Calculated properties

GGA-PBE run on LaPdRuSn2 [I-4m2, #119], +0.8% [001] uniaxial strain finished: average volume per atom = 23 Å^3/atom
PBE+D3(BJ) run on ZrSn3S8 [C2/m], +0.5% uniaxial strain along [010] finished: average volume per atom = 22 Å^3/atom
rev-vdW-DF2 run on rock-salt germanium carbide [Fm-3m, #225] finished: average volume per atom = 10 Å^3/atom
GGA-PBEsol run on Pt3Cd3Ga2 [Pmm2] finished: average volume per atom = 17 Å^3/atom
GGA-PBEsol run on Ge6O [P-31c, #163] finished: average volume per atom = 17 Å^3/atom
DFT-LDA run on rock-salt lead telluride [Fm-3m, #225] finished: average volume per atom = 32 Å^3/atom [lab value: volume 33.36 Å³/atom (120 K, diffraction)]
r2SCAN meta-GGA run on SrCaZrTiO6 [P-42c, #112] finished: average volume per atom = 13 Å^3/atom
GGA-PBE run on SnGeTe2 [P4/mmm, #123] finished: average volume per atom = 30 Å^3/atom
r²SCAN+rVV10+SOC run on TiBiI [P3m1, #156], under 1 GPa pressure finished: average volume per atom = 27 Å^3/atom
GGA-PBE run on GeSi4C5 [Cm] finished: average volume per atom = 11 Å^3/atom
DFT-LDA run on CoPdGe2 [Pmn21, #31], -1.5% [100] uniaxial strain finished: average volume per atom = 14 Å^3/atom
GGA-PBEsol run on W2MoSi6 [C222] finished: average volume per atom = 13 Å^3/atom
GGA-PBE run on CdInAlO4 [R3m], at 5 GPa finished: average volume per atom = 12 Å^3/atom
MACE-MPA-0 (machine-learned potential) run on Zr3Nb2O10 [C2/m], -1.6% uniaxial strain along [100] finished: average volume per atom = 11 Å^3/atom
MACE-MPA-0 (machine-learned potential) run on Li2MnNbO4 [Imma, #74], under biaxial strain of -0.75% in the (010) plane finished: average volume per atom = 10 Å^3/atom
r2SCAN meta-GGA run on PtPdSi2 [Pmn21, #31], -1.5% [100] uniaxial strain finished: average volume per atom = 15 Å^3/atom
GFN1-xTB (tight binding) run on HfSi5C6 [P3m1, #156] finished: average volume per atom = 12 Å^3/atom
GGA-PBE run on SmV2Ga2Al8 [Cmcm] finished: average volume per atom = 17 Å^3/atom
MACE-MPA-0 (machine-learned potential) run on NiPdPt2Co4O8 [C2/m] finished: average volume per atom = 11 Å^3/atom
optB88-vdW run on In2TeSe [Cm, #8] finished: average volume per atom = 34 Å^3/atom
r2SCAN meta-GGA run on TiMo3N4 [P-6m2, #187], under biaxial strain of +1% in the (11-20) plane finished: average volume per atom = 10 Å^3/atom
GGA-PBEsol run on Mn2V2GeSi [P4mm, #99] (remark: not the ground state) finished: average volume per atom = 13 Å^3/atom
GGA-PBE run on Rb2TaNbO6 [P4/mmm, #123] finished: average volume per atom = 13 Å^3/atom
GGA-PBE run on vacancy-ordered double perovskite cesium tellurium chloride, -1.6% [110] uniaxial strain finished: average volume per atom = 34 Å^3/atom [lab value: unstrained Cs2TeCl6 (Fm-3m): volume 31.69 Å³/atom (diffraction)]